First-principles data

When AgGaSnO4 (I-4) is calculated with r²SCAN+D3(BJ) (remark: doubtful), the direction-averaged optical dielectric constant is 3.823 and the static refractive index n(0) averaged over directions is 1.955.

When 27R-carborundum (-2% [0001] uniaxial strain) is calculated with HSE06, the calculated energy band gap is 2.8 eV. In the lab, unstrained SiC (6H, P63mc) shows a band gap of 3.0 eV (298 K).

When In3Al2P4Sb (Imm2) is calculated with PBEsol, the transverse wave speed cT in a polycrystalline solid is 2.774 km/s and the Debye temperature from elastic constants is 315.5 K.

When chalcopyrite MgSiP2 (I-42d) (+1% uniaxial strain along [110]) is calculated with PBEsol (remark: doubtful), the direction-averaged optical dielectric constant is 8.919 and the static refractive index n(0) averaged over directions is 2.986. Experimentally, unstrained MgSiP2 (I-42d) has an electronic permittivity of 7.423 (single crystal, in the basal plane, ellipsometry).

We ran PBEsol on BaRuCdH6 (Cm) and found that its lowest Γ-point phonon frequency excluding acoustic modes (imaginary reported as negative) is 81.26 cm^-1.

When SrVNO2 (P4mm) is calculated with PBEsol+U (remark: doubtful), the reciprocal of the direction-averaged inverse hole effective mass is 1.580 m₀.

We ran PET-OMat-S+D3(BJ) (machine-learned potential) on BaTiNb2O8 (P-3m1) (+3% [11-20] uniaxial strain) and found that its cell volume per atom is 17 Å³ per atom.

When LiNbO2 (P63/mmc) (+2% biaxial strain in the (10-10) plane, other dimensions held) is calculated with HSE06, the lowest Γ-point phonon frequency excluding acoustic modes (imaginary reported as negative) is 56.70 cm^-1.